Computed values

[DFT-r2SCAN] HfPdCdAl (F-43m): bulk modulus = 134 GPa
[DFT-r2SCAN] body-centered cubic aluminum, at 5 GPa: lattice constant a = 3.128 Å, density = 2.929 g/cm³, mean distance to the nearest neighbour = 2.709 Å, shortest distance from Al to its first shell of neighbours = 2.709 Å, longest distance from Al to its first shell of neighbours = 2.709 Å, change in volume = -5.260 %; vs experiment: Al (phase not stated) at ambient pressure: density 2.7 g/cm³ (293 K, cubic)
[DFT-r2SCAN] PtSeTe (P6₃mc, no. 186): computed band gap = 0.00 eV
[DFT (LDA)] Nb2Pd4InGa (Pmmm), +2.25% shear strain between [001] and [100]: computed band gap = 0.00 eV
[DFT-r2SCAN] Nb₂C₃ (Cmcm, no. 63): computed band gap = 0.00 eV
[DFT-HSE06] Lu2NbVO8 (C2), at 4.5 GPa: computed smallest direct gap = 4.133 eV, median energy of the optical transitions = 8.949 eV
[DFT (LDA)] B-type yttrium oxide, at 5 GPa (remark: doubtful): hole mass (harmonic mean over directions) = 1.329 m_e
[PET-OMat-S+D3(BJ) (machine-learned potential)] C₃H₂₀N₄O₁₀ (Fmm2, no. 42): lowest optical phonon at the zone centre (negative if imaginary) = 43.12 cm⁻¹
[PET-OMAD-S (machine-learned potential)] Mg₈Ag₆AlSn (I4/mmm, no. 139) (remark: doubtful: it relaxed to a cell whose proportions differ from the given one's by over 8%): bulk modulus = 61 GPa
[DFT-HSE06] Sn2VTe4 (P-1): computed band gap = 0.00 eV
[PET-OMat-S (machine-learned potential)] chalcopyrite copper gallium sulfide: volume = 19.1 Å³/atom; vs experiment: volume 18.72 Å³/atom (diffraction)
[HSE12] LaFe₂Zn₂C (P4/mmm, no. 123) (remark: doubtful): lowest optical phonon at the zone centre (negative if imaginary) = 134.8 cm⁻¹